{"formula": "Sr3As4", "sg": "Fdd2, #43", "measured": "volume 28.30 Å³/atom (diffraction)", "xc": "PBE", "volume [A^3/atom]": 29.6}
{"formula": "La2Pt3Pd3", "sg": "P-4m2, #115", "case": "+2% biaxial strain in the (100) plane", "xc": "LDA", "volume [A^3/atom]": 17.9}
{"formula": "ZrTiSi2", "sg": "Pmn21, #31", "case": "+3% uniaxial strain along [100]", "xc": "LDA", "average DOS within approximately ±0.2 eV of the Fermi level [states/eV per atom]": 0.305}
{"formula": "PbSiC2", "sg": "P3m1, #156", "case": "-1.5% biaxial strain in the (10-10) plane", "xc": "r2SCAN+rVV10", "strain energy [meV atom⁻¹]": 7.355, "mean in-plane stress (negative in compression) [GPa]": -5.766}
{"formula": "Hg3Se2Te", "sg": "P3m1, #156", "xc": "Stillinger-Weber (force field)", "modulus of rigidity (Hill average) [GPa]": 16.52, "Hill-averaged Young's modulus [GPa]": 44.40, "elastic modulus C11 [GPa]": 69.68, "elastic modulus C12 [GPa]": 37.33, "elastic modulus C13 [GPa]": 34.39, "elastic modulus C33 [GPa]": 75.52}
{"formula": "sarcopside-type Ni3P2O8", "sg": "P21/c, #14", "xc": "PBE+U", "net magnetization [μB per atom]": 0.46}
{"formula": "MnCoPtNi", "sg": "Pmmm, #47", "xc": "PBE", "net magnetization [μB per atom]": 1.40}
{"formula": "GeS", "sg": "P63mc, #186", "xc": "LDA", "lowest Γ-point phonon frequency excluding acoustic modes (imaginary reported as negative) [cm^-1]": 59.90}
{"formula": "Ba2SrTi3O9", "sg": "P4/mmm, #123", "xc": "MACE-MPA-0 (machine-learned potential)", "ΔH_f [eV per atom]": -3.24}
{"formula": "Fe4Co", "sg": "R-3m, #166", "case": "-3.6% biaxial strain in the (0001) plane", "xc": "PBEsol", "remark": "doubtful", "lattice constant a [Å]": 2.318, "lattice parameter c [Å]": 29.96, "volumetric mass density [g/cm³]": 10.08, "mean nearest-neighbor separation [Å]": 2.318, "shortest bond length from Fe to its first coordination sphere [Å]": 2.318, "first-shell Fe bond distance (max.) [Å]": 2.418}
{"formula": "TaNbN2", "sg": "P-6, #174", "case": "-1.5% uniaxial strain along [0001]", "xc": "PET-OMAD-S (machine-learned potential)", "strain energy [meV atom⁻¹]": 4.362, "uniaxial tensile stress (negative in compression) [GPa]": -8.207}
{"formula": "ilmenite (TiFeO3)", "measured": "volume 10.53 Å³/atom (diffraction)", "xc": "SevenNet-0 (machine-learned potential)", "volume [A^3/atom]": 10.9}
{"formula": "Ge3Si3N8", "sg": "Pm, #6", "case": "+1.6% biaxial strain in the (010) plane", "xc": "LDA", "theoretical smallest direct gap [eV]": 2.988}
{"formula": "Al2SiO5", "sg": "Cmcm, #63", "measured": "Al2SiO5 (Pnma): band gap 9.1 eV (single crystal, XPS valence edge plus core-level electron energy loss onset)", "xc": "PBE", "theoretical band gap [eV]": 5.83}
{"formula": "Cr2NbMoN4", "sg": "P3m1, #156", "case": "+1.5% biaxial strain in the (0001) plane", "xc": "PBEsol", "average DOS within approximately ±0.2 eV of the Fermi level [states/eV per atom]": 0.517, "strain energy [meV atom⁻¹]": 8.706, "mean in-plane stress (negative in compression) [GPa]": 10.12}
{"formula": "AuBiAsBr", "sg": "R3m, #160", "case": "-1.6% uniaxial strain along [1-100]", "xc": "PBE+D3(BJ)", "lattice parameter c [Å]": 20.01, "volumetric mass density [g/cm³]": 8.635, "mean nearest-neighbor separation [Å]": 2.803, "shortest bond length from Bi to its first coordination sphere [Å]": 2.925, "first-shell Bi bond distance (max.) [Å]": 3.309, "mean lateral strain ε_lat [%]": 0.705}
{"formula": "Pb2SSe", "sg": "Amm2, #38", "xc": "PBE", "remark": "doubtful", "effective mass of electrons [mₑ]": 0.15}
{"formula": "SrPbTi2O6", "sg": "Cmcm, #63", "measured": "Pb0.5Sr0.5TiO3 (alloy): optical gap 3.55 eV (film)", "xc": "PBE", "theoretical band gap [eV]": 1.55}
{"formula": "TiSiO4", "sg": "P-3m1", "xc": "PBEsol+U", "directionally averaged hole effective mass (harmonic mean) [mₑ]": 1.201}
{"formula": "WGeSi", "sg": "Cm, #8", "case": "+1% biaxial strain in the (001) plane", "xc": "PET-OMat-S (machine-learned potential)", "strain energy [meV atom⁻¹]": 3.575, "mean in-plane stress (negative in compression) [GPa]": 3.833}
{"formula": "rock-salt InN", "sg": "Fm-3m", "measured": "InN (P63mc): band gap 0.7 eV (photoluminescence)", "xc": "HSE06", "theoretical smallest direct gap [eV]": 1.790}
{"formula": "AlWCAs", "sg": "P3m1, #156", "xc": "r2SCAN", "average DOS within approximately ±0.2 eV of the Fermi level [states/eV per atom]": 0.509, "mean Fermi velocity ⟨v_F⟩ [10⁵ m/s]": 6.841}
{"formula": "cubic perovskite AlBiO3", "sg": "Pm-3m", "measured": "AlBiO3 (perovskite, R3c): density 8.201 g/cm³ (from unit-cell volume)", "xc": "PBE", "lattice constant a [Å]": 3.793, "volumetric mass density [g/cm³]": 8.639, "mean nearest-neighbor separation [Å]": 2.054}
{"formula": "Cs2HfI6", "sg": "Fm-3m, #225", "xc": "r2SCAN", "remark": "without LO-TO splitting", "top zone-centre optical mode [cm^-1]": 150}